First-principles data

In the lab, KBr (Fm-3m) shows a volume of 35.69 Å³/atom (diffraction). With GGA-PBEsol, we obtain for KBr [Cmcm] a volume of 43.6 Å3/atom.
With r²SCAN, we obtain for CsKLi<sub>2</sub>ZrS<sub>4</sub> [P2] a ΔH<sub>f</sub> of -1.62 eV/atom.
With rev-vdW-DF2, we obtain for Sn<sub>2</sub>Sc<sub>2</sub>Te<sub>5</sub> [P-3m1] a volume of 31.1 Å3/atom.
Calculations on CaYPd<sub>4</sub>Ga<sub>2</sub> [P-6m2] with GGA-PBEsol yield a D(E) averaged from about 0.2 eV below to about 0.2 eV above E<sub>F</sub> of 0.501 states/eV per atom, an isotropic shear modulus μ (Hill approximation) of 34.54 GPa, a VRH-averaged elastic modulus E of 91.77 GPa, an elastic constant C<sub>11</sub> of 162.3 GPa, an elastic constant C<sub>12</sub> of 94.97 GPa and an elastic constant C<sub>13</sub> of 55.43 GPa.